Calculated properties

KLa$_2$NbO$_6$ [C2/m], +1% (001) biaxial strain / r²SCAN / lowest optical phonon at the zone centre (negative if imaginary) 89.46 cm⁻¹
CaZn$_2$O$_3$ [P31m] / GGA-PBEsol / bulk modulus 114 GPa
GeSi3C3Sn [Cm], +1% biaxial strain in the (010) plane / HSE / computed band gap 0.67 eV
PdZn3N [Pm-3m] / HSE12s+SOC / computed band gap 0.00 eV
In3Ga5Se5S3 [P3m1], at 4 GPa / HSE06+D3(BJ) (remark: without LO-TO splitting) / top optical phonon 350 cm⁻¹
MgBeCd$_4$Se$_2$Te$_4$ [C2] / r²SCAN / volume 30.2 Å³ per atom
LaRhSn$_3$ [I4mm] / GGA-PBEsol / density of states within about 0.2 eV of the Fermi level 0.369 states/eV per atom / shear modulus (Hill average) 28.92 GPa / Young's modulus (Hill average) 77.97 GPa / elastic constant C11 138.8 GPa / elastic constant C12 52.43 GPa / elastic constant C13 63.91 GPa
In2PSb [I-42d] / HSE / mean electron mass 0.05 electron masses
MgCd$_3$S$_2$Te$_2$ [Fmm2] / HISS+SOC / computed band gap 1.81 eV
Ti4MoWC4 [Pm], +0.75% biaxial strain in the (001) plane / GGA-PBEsol / lowest optical phonon at the zone centre (negative if imaginary) 130.3 cm⁻¹
SnO [Pmn2$_1$], -2% (001) biaxial strain / LDA (remark: doubtful: it relaxed to a cell whose proportions differ from the given one's by over 8%) / energy relative to the unstrained cell 3.074 meV/atom / mean in-plane stress, positive in tension -1.355 GPa
GeSi$_5$ [P3m1] / HSE03 / computed band gap 0.94 eV
Na$_2$Al$_2$PoTe$_3$ [Fmm2] / GGA-PBEsol / mean electron mass 0.27 electron masses
MgZn3Se2Te2 [Cm] / r²SCAN / volume 26.6 Å³ per atom
Zn$_4$SiGeO$_8$ [F$\bar{4}$3m] / HSE / computed band gap 3.95 eV
Nb$_4$CN$_3$ [Fmm2] / r²SCAN / volume 11.0 Å³ per atom
PdGeS$_4$ [C2/m] / TASK / mean electron mass 0.54 electron masses
NbCoPb [F$\bar{4}$3m] / r²SCAN / lowest optical phonon at the zone centre (negative if imaginary) 180.1 cm⁻¹
TiNbGaAl [Pmmm], +2% equibiaxial strain in (100), other strain components zero / PET-OMat-S (machine-learned potential) (remark: without LO-TO splitting) / top optical phonon 295 cm⁻¹
Hf$_2$Ti$_2$CN$_3$ [P3m1] / SevenNet-l3i5 (machine-learned potential) (remark: without LO-TO splitting) / top optical phonon 737 cm⁻¹
LiNbO2 [R3m] / GGA-PBEsol / computed band gap 1.68 eV
Ga$_3$BP$_4$ [P$\bar{4}$m2] / GFN1-xTB (tight binding) / shear modulus (Hill average) 43.11 GPa / Young's modulus (Hill average) 110.5 GPa / elastic constant C11 144.4 GPa / elastic constant C12 42.43 GPa / elastic constant C13 61.76 GPa / elastic constant C33 139.2 GPa
K$_2$HfWO$_6$ [Fm$\bar{3}$m] / PET-OMAD-S (machine-learned potential) / bulk modulus 179 GPa
Y$_{10}$PN [P2/m] / GGA-PBEsol / lowest optical phonon at the zone centre (negative if imaginary) 33.48 cm⁻¹
Li2CsI3 [P-4m2], at 4 GPa / GGA-PBEsol / computed smallest direct gap 3.842 eV
Cu2GaAlSe3S [P1] / HSE / density 4.827 g/cm³ / mean distance to the nearest neighbour 2.338 Å / lattice constant a 5.561 Å / lattice constant b 5.579 Å / lattice constant c 6.716 Å / mean distance from Se to its 4 nearest neighbours 2.429 Å
ZrRuAl$_2$ [Cmcm] / MGGAC / density of states within about 0.2 eV of the Fermi level 0.776 states/eV per atom
PdPtS$_4$Cl$_4$ [P$\bar{1}$] / LDA / volume 19.5 Å³ per atom
VIr3 [Pm-3m] / r²SCAN / volume 13.8 Å³ per atom [experiment: volume = 13.83 Å³/atom (diffraction)]
Cd6TiO8 [Fm-3m] / GGA-PBEsol / bulk modulus 132 GPa
Al$_3$BSb$_4$ [Amm2] / HSE / computed smallest direct gap 0.408 eV
cuprite Cu$_2$O / GGA-PBEsol / volume 12.5 Å³ per atom [experiment: volume = 12.97 Å³/atom (diffraction)]